Simulation summary

chromium sesquioxide [C2/m, No. 12] | r2SCAN+U | ρ: 5.09 g cm⁻³ | energy above the lowest-energy combination of other phases: 87 meV/atom; vs measured: Cr2O3 (hexagonal, R-3c): density = 5.2 g/cm³ (listed as specific gravity)
CuO [Cccm] | GGA-PBEsol | V/N: 9.7 Å3/atom; vs measured: CuO (C2/c): volume = 10.13 Å³/atom (diffraction)
VCrC2 [R-3m, No. 166] | r²SCAN | maximum on-site magnetic moment: 1.74 Bohr magnetons | Js: 0.00 T | modulus of the electron spin polarization P(EF): 0.0 % | E(lowest non-FM order) − E(FM): -13 meV per magnetic atom
Rb2LiAlF6 [Fm-3m, No. 225] | DD-r2SCANH with spin-orbit coupling | excess of the smallest direct bandgap over the fundamental bandgap at the DD-r2SCANH level: 0.00 eV
KGa3 [I-4m2, No. 119] | HSE | calculated minimum direct band gap: 0.67 eV
Ho2(BF4)3F3 [P63/mmc, No. 194] | HSE | V/N: 20.5 Å3/atom
Ca3Mn2Ag2Bi4 [C2, No. 5] | r2SCAN+rVV10 | ρ: 7.09 g cm⁻³ | energy of cohesion: 3.20 eV/atom
Ni2Te [P-3m1, No. 164] | r2SCAN+rVV10 | energy above the lowest-energy combination of other phases: 16 meV/atom | density of states at the Fermi energy: 0.60 per eV per atom